Q: What does RPBE give for SnWO4 (stannous tungstate) (I41md)?
A: The average DOS within approximately ±0.4 eV of the Fermi level is 0.433 states/eV per atom.

Q: What does DFT (PBEsol) give for YZrB4 (Pmmm)?
A: The average DOS within approximately ±0.4 eV of the Fermi level is 0.216 states/eV per atom, the G_H is 200.9 GPa, the Hill Young's modulus E_H is 456.2 GPa, the highest phonon frequency at q = 0 for the cell used in the calculation is 779.8 cm-1, the energy relative to the composition-weighted average of YB2 and ZrB2 in their P6/mmm forms is 15.01 meV atom⁻¹ and the ν_VRH is 0.135.

Task: estimate the DFT (PBEsol) result for Sc4Se3N (Pm-3m).
Answer: average DOS within approximately ±0.4 eV of the Fermi level 0.440 states/eV per atom and highest phonon frequency at q = 0 for the cell used in the calculation 322.8 cm-1

Q: What does DFT-LDA give for Mg3LuSc2 (P-3m1)?
A: The average DOS within approximately ±0.4 eV of the Fermi level is 1.064 states/eV per atom, the highest phonon frequency at q = 0 for the cell used in the calculation is 258.7 cm-1 and the energy relative to the composition-weighted average of MgLu and MgSc in their Pm-3m forms is 5.662 meV atom⁻¹.

Q: What does PW91 give for VW3 (Fm-3m)?
A: The average DOS within approximately ±0.4 eV of the Fermi level is 0.466 states/eV per atom and the mixing energy relative to V and W in the Im-3m structure is -89.08 meV atom⁻¹.

Q: What does DFT (PBEsol) give for Ba3Zn2Cd (P-3m1)?
A: The average DOS within approximately ±0.4 eV of the Fermi level is 0.825 states/eV per atom, the energy relative to the composition-weighted average of BaCd and BaZn in their Pm-3m forms is 6.184 meV atom⁻¹, the G_H is 16.03 GPa, the Hill Young's modulus E_H is 39.58 GPa, the highest phonon frequency at q = 0 for the cell used in the calculation is 101.1 cm-1 and the ν_VRH is 0.234.

Task: estimate the r2SCAN meta-GGA result for body-centered cubic vanadium metal.
Answer: average DOS within approximately ±0.4 eV of the Fermi level 1.579 states/eV per atom

Task: estimate the DFT (PBEsol) result for AlB2 (aluminium diboride) (P6/mmm).
Answer: average DOS within approximately ±0.4 eV of the Fermi level 0.129 states/eV per atom and highest phonon frequency at q = 0 for the cell used in the calculation 975.8 cm-1

Q: What does DFT-LDA give for CrW3 (Fm-3m)?
A: The average DOS within approximately ±0.4 eV of the Fermi level is 0.583 states/eV per atom.

Task: estimate the DFT (PBEsol) result for B1 zirconium mononitride.
Answer: average DOS within approximately ±0.4 eV of the Fermi level 0.321 states/eV per atom, direction-averaged Drude plasma frequency 8.923 eV and orientationally averaged ρλ figure of merit 6.580 10⁻¹⁶ Ω m²
When ZrN (Fm-3m) is measured, the plasma energy is 8.07 eV (at room temperature, by spectroscopic ellipsometry, on an epitaxial film).

Task: estimate the DFT (PBEsol) result for bcc molybdenum.
Answer: average DOS within approximately ±0.4 eV of the Fermi level 0.639 states/eV per atom, G_H 126.5 GPa, Hill Young's modulus E_H 329.9 GPa, C11 495.3 GPa, C12 173.6 GPa and C44 107.6 GPa
When it is measured, the shear modulus is 116 GPa (bcc), the Young's modulus is 330 GPa (bcc), the C11 is 440.8 GPa (bcc, single crystal, 298 K), the C12 is 172.4 GPa (bcc, single crystal, 298 K) and the C44 is 110 GPa (bcc, single crystal, 298 K).

Task: estimate the DFT (PBE) result for TiRu2 (I4/mcm) (on the lattice of TiSb2).
Answer: average DOS within approximately ±0.4 eV of the Fermi level 1.651 states/eV per atom

Q: What does DFT (PBE) give for NbV2B6 (R-3m)?
A: The average DOS within approximately ±0.4 eV of the Fermi level is 0.439 states/eV per atom and the energy relative to the composition-weighted average of NbB2 and VB2 in their P6/mmm forms is 32.77 meV atom⁻¹.

Q: What does DFT-LDA give for ordered Hf0.25Ti0.75B2 (P6/mmm)?
A: The average DOS within approximately ±0.4 eV of the Fermi level is 0.124 states/eV per atom and the energy relative to the composition-weighted average of TiB2 and HfB2 in their P6/mmm forms is 22.45 meV atom⁻¹.

Q: What does DFT (PBEsol) give for Al2Ir (P4/mmm)?
A: The average DOS within approximately ±0.4 eV of the Fermi level is 0.328 states/eV per atom.

Q: What does DFT (PBE) give for ZrInN2 (P4/mmm)?
A: The average DOS within approximately ±0.4 eV of the Fermi level is 0.299 states/eV per atom and the energy relative to the composition-weighted average of ZrN and InN in their Fm-3m forms is 171.3 meV atom⁻¹.

Task: estimate the DFT (PBEsol) result for 9R metallic lithium.
Answer: average DOS within approximately ±0.4 eV of the Fermi level 0.472 states/eV per atom, G_H 4.99 GPa, Hill Young's modulus E_H 13.34 GPa, E − E_bcc -1.18 meV atom⁻¹, ν_VRH 0.338 and longitudinal sound speed in the polycrystalline material 5.952 km/s
Measurements on Li (Im-3m) find a longitudinal speed of sound of 6.033 km/s. Measurements on Li (bcc, Im-3m) find a Young's modulus of 11 GPa (298 K) and a Poisson's ratio of 0.362 (298 K, annealed). Measurements on Li (phase not stated) find a shear modulus of 4.24 GPa (83 K).

Q: What does DFT (PBEsol) give for Ru3OsAl4 (Im-3m)?
A: The average DOS within approximately ±0.4 eV of the Fermi level is 0.727 states/eV per atom, the G_H is 118.5 GPa, the Hill Young's modulus E_H is 303.2 GPa, the highest phonon frequency at q = 0 for the cell used in the calculation is 369.3 cm-1, the energy relative to the composition-weighted average of OsAl and RuAl in their Pm-3m forms is 1.950 meV atom⁻¹ and the ν_VRH is 0.279.

Q: What does DFT (PBE) give for HfTaC2 (P4/mmm)?
A: The average DOS within approximately ±0.4 eV of the Fermi level is 0.261 states/eV per atom.

Task: estimate the DFT (PBEsol) result for IrPt3 (Pm-3m).
Answer: average DOS within approximately ±0.4 eV of the Fermi level 1.406 states/eV per atom, G_H 110.3 GPa, Hill Young's modulus E_H 296.3 GPa, highest phonon frequency at q = 0 for the cell used in the calculation 196.6 cm-1, mixing energy relative to Pt and Ir in the Fm-3m structure 77.31 meV atom⁻¹ and ν_VRH 0.343

Q: What does optB88-vdW give for Sc2SeS (P4/mmm)?
A: The average DOS within approximately ±0.4 eV of the Fermi level is 0.544 states/eV per atom.

Task: estimate the DFT-LDA result for V3Cr (Fm-3m).
Answer: average DOS within approximately ±0.4 eV of the Fermi level 1.217 states/eV per atom

Q: What does DFT (PBEsol) give for ordered Ba0.75Sr0.25 (Fm-3m)?
A: The average DOS within approximately ±0.4 eV of the Fermi level is 1.440 states/eV per atom, the G_H is 6.16 GPa, the Hill Young's modulus E_H is 15.34 GPa, the highest phonon frequency at q = 0 for the cell used in the calculation is 85.15 cm-1, the mixing energy relative to Ba and Sr in the Im-3m structure is 3.794 meV atom⁻¹ and the ν_VRH is 0.245.

Q: What does DFT (PBEsol) give for rock-salt YAs (Fm-3m) (remark: doubtful)?
A: The average DOS within approximately ±0.4 eV of the Fermi level is 0.108 states/eV per atom.

Q: What does LAK give for AlRh (R-3m)?
A: The average DOS within approximately ±0.4 eV of the Fermi level is 0.294 states/eV per atom.

Q: What does rSCAN give for fcc palladium (remark: doubtful)?
A: The average DOS within approximately ±0.4 eV of the Fermi level is 1.547 states/eV per atom.

Task: estimate the r2SCAN meta-GGA result for HfMg2B6 (R-3m).
Answer: average DOS within approximately ±0.4 eV of the Fermi level 0.203 states/eV per atom

Task: estimate the DFT (PBEsol) result for TaNb2B6 (R-3m) (remark: doubtful).
Answer: average DOS within approximately ±0.4 eV of the Fermi level 0.317 states/eV per atom

Q: What does DFT (PBE) give for fcc metallic rhodium?
A: The average DOS within approximately ±0.4 eV of the Fermi level is 1.480 states/eV per atom.

Q: What does WC give for B2 TaMo (1 + 1 superlattice)?
A: The average DOS within approximately ±0.4 eV of the Fermi level is 0.655 states/eV per atom.

Task: estimate the DFT (PBE) result for L12 ZrAl3 (Pm-3m) (remark: doubtful).
Answer: average DOS within approximately ±0.4 eV of the Fermi level 0.462 states/eV per atom

Q: What does DFT (PBEsol) give for NbMo (P4/nmm) (2 + 2 superlattice)?
A: The average DOS within approximately ±0.4 eV of the Fermi level is 0.640 states/eV per atom, the G_H is 93.50 GPa, the Hill Young's modulus E_H is 247.3 GPa, the direction-averaged Drude plasma frequency is 8.159 eV, the intraband plasma energy for polarisation parallel to the basal plane is 8.277 eV and the c-axis unscreened plasma energy is 7.916 eV.